| Crystal | Symmetry | Method | Mean atomic volume [A^3/atom] | measured |
|---|---|---|---|---|
| orthorhombic HfNaO₃Rb | Cmcm, No. 63 | r2SCANh | 17.4 | - |
| trigonal Cs₂F₆Ti | P-3m1, No. 164 | r2SCAN+rVV10 | 17.8 | volume = 18.59 Å³/atom (295 K, diffraction) |
| monoclinic Ag₂SnTe₄Tl₂ | P2/c, No. 13 | r2SCAN+rVV10 | 31.7 | - |
| Cs2Mn2V3O11 | Cm | r2SCAN+U | 18.6 | - |
| cubic AsPtU | F-43m, No. 216 | r2SCAN | 22.9 | - |
| rhombohedral AuBO₂ | R32, No. 155 | PBE | 34.8 | - |
| cubic LaO₂ | Fm-3m, No. 225 | PBE | 16.0 | - |
| rhombohedral CsF₆Ta | R-3, No. 148 | r2SCAN | 18.2 | - |
| monoclinic F₅FePd | C2, No. 5 | r2SCAN+U | 12.9 | - |
| tetragonal Ba₄OP₂ | I4/mmm, No. 139 | r2SCAN | 31.8 | - |
| Sr3YFe4O12 | Amm2 | r2SCAN+U | 12.1 | - |
| U3Pt3Ga8 | Immm | r2SCAN | 18.6 | - |